{"compound": "cadmium magnesium zinc telluride Cd2MgZnTe4", "space_group": "I-4", "method": "hybrid DFT (HSE06)", "theoretical widest gap in the density of states around E_F [eV]": 1.881, "theoretical gap between the highest occupied and lowest unoccupied levels [eV]": 1.881}
{"compound": "Se", "space_group": "C2", "system": "under +2% of biaxial strain in the (11-20) plane", "experiment": "unstrained Se (trigonal): band gap 1.8 eV (300 K, direct)", "method": "DFT (PBE)", "theoretical widest gap in the density of states around E_F [eV]": 0.262, "theoretical gap between the highest occupied and lowest unoccupied levels [eV]": 0.262}
{"compound": "alpha-silver gallium oxide", "system": "neutral Ga antisite on the Ag site, 28-atom cell", "experiment": "undoped AgGaO2 (3-layer polytype, R-3m): band gap 2.5 eV (powder, diffuse reflectance)", "method": "DFT (PBEsol)", "theoretical widest gap in the density of states around E_F [eV]": 0.787, "theoretical gap between the highest occupied and lowest unoccupied levels [eV]": 0.787}
{"compound": "SnGe4Te5", "space_group": "Cm", "system": "Bi substituting for Te (site 3 of 3), 10% Bi", "method": "vdW-DF", "theoretical widest gap in the density of states around E_F [eV]": 0.298, "theoretical gap between the highest occupied and lowest unoccupied levels [eV]": 0.000}
{"compound": "CaB2PtO6", "space_group": "R-3", "method": "revTPSS", "theoretical widest gap in the density of states around E_F [eV]": 2.427, "theoretical gap between the highest occupied and lowest unoccupied levels [eV]": 2.427}
{"compound": "Al2PAs", "space_group": "Cm", "system": "neutral P antisite on the As site, under -3.6% of biaxial strain in the (11-20) plane ({110} on the underlying cubic axes), 36-atom cell", "method": "HSE06@PBE", "theoretical widest gap in the density of states around E_F [eV]": 1.481, "theoretical gap between the highest occupied and lowest unoccupied levels [eV]": 1.481}
{"compound": "Cd2SeTe", "space_group": "P3m1", "system": "substitutional Sb impurity at the Se site, 1 in 9", "method": "LAK", "theoretical widest gap in the density of states around E_F [eV]": 0.952, "theoretical gap between the highest occupied and lowest unoccupied levels [eV]": 0.000}
{"compound": "scandium indium aluminum nitride Sc2In3Al2N7", "space_group": "R3m", "method": "AM05", "theoretical widest gap in the density of states around E_F [eV]": 1.611, "theoretical gap between the highest occupied and lowest unoccupied levels [eV]": 1.611}